monoclinic MgMnS2 [Cm], (010) face, film thickness 7.3 Å; HSE06 (remark: not the ground state); theoretical bandgap energy: 2.50 eV
monoclinic W3MoS8 [Cm]; PBE+D3(BJ); volume per atom: 17.3 Å³ per atom
trigonal InGaSe2 [P3m1], 2D form, 1 monolayer; rev-vdW-DF2 (remark: doubtful); ionisation energy: 6.23 eV
In2GaAl2P5 [Cm]; GGA-PBEsol (remark: without LO-TO splitting); highest optical phonon frequency at Γ: 433 cm-1
Ca2Au2Pb [P4/mbm], (100) surface, 7.9 Å film; LDA; surface energy: 1.17 J m⁻²
Sc2MgS4 [Fd-3m]; GGA-PBEsol; volume per atom: 21.2 Å³ per atom [expt.: volume 21.43 Å³/atom (diffraction)]
monoclinic HfZr3Se2S6 [C2]; GFN1-xTB (tight binding) (remark: doubtful); conduction-band effective mass: 1.46 mₑ
wurtzite GaN [P63mc], (10-10) surface, 5.6 Å film; LDA; theoretical bandgap energy: 1.83 eV [expt.: bulk GaN (wurtzite, P63mc): band gap 3.4 eV (at Γ)]
In6PAs5 [P3m1], Ga substituting for In (site 2 of 6), 1 in 24; PBE0; theoretical largest Eg near the Fermi energy: 1.123 eV; theoretical HOMO-LUMO energy gap ΔEHL: 1.123 eV
vacancy-ordered double perovskite Cs2SnBr6 [Fm-3m], Se_Br, doped with 16.7% selenium; GGA-PBEsol; mean separation between the doped site and its nearest neighbour (NN): 2.572 Å; volume change per atom: -3.120 %
cubic CuAlCr4S8 [F-43m], neutral V_S (next to 1 Al and 3 Cr), simulation box of 28 atoms; GGA-PBE; theoretical largest Eg near the Fermi energy: 0.251 eV; theoretical HOMO-LUMO energy gap ΔEHL: 0.251 eV
MnP-type VS; PET-OMat-S (machine-learned potential); volume per atom: 13.6 Å³ per atom [expt.: volume 14.11 Å³/atom (diffraction)]
InGaS2 [R3m], sheet, 2 layers; PBE0@PBE; theoretical bandgap energy: 2.86 eV
orthorhombic Zn2Al3 [Immm], (001) face, film thickness 14.1 Å; GGA-PBEsol; surface energy: 1.04 J m⁻²
trigonal Tl4GeSnF12 [P-3m1]; LDA; unit-cell edge length a: 5.796 Å; cell length c: 9.270 Å
CdFe2Sb2P6O24 [R-3]; LDA; net magnetic moment μ: 0.29 μB/atom
tetragonal ScGa2AlN4 [P-42m], neutral Sc_Al, 32-atom supercell, elemental reference states; GGA-PBE; defect formation enthalpy ΔHf: -0.39 eV
monoclinic SnPtS2Se2 [Pm]; PBE+D3(BJ) (remark: doubtful); static dielectric constant κ: 22.4
orthorhombic In2GaAsSb2 [Pmn21]; GGA-PBEsol; unit-cell edge length a: 4.417 Å; length of lattice vector b: 13.26 Å; cell length c: 6.221 Å
trigonal MoP [P3m1], neutral Mo_P, +2.4% biaxial (0001) strain, 36-atom supercell, P-rich conditions; MACE-MPA-0 (machine-learned potential); defect formation enthalpy ΔHf: 4.77 eV
monoclinic HfSn2S5Se [Cm], 2D form, 1 monolayer; PET-OMat-S+D3(BJ) (machine-learned potential); energy of cleavage: 0.33 J m⁻²
cubic Y3Th [Pm-3m]; GGA-PBEsol; bulk modulus K: 45 GPa
tetragonal Cs2FI [P4/mbm], (100) face, film thickness 17.4 Å; HSE06; theoretical Eg^dir: 3.162 eV
tetragonal Hg5Se4Te [I-4m2], (100) face, film thickness 4.4 Å; r²SCAN; CBM depth below vacuum: 4.16 eV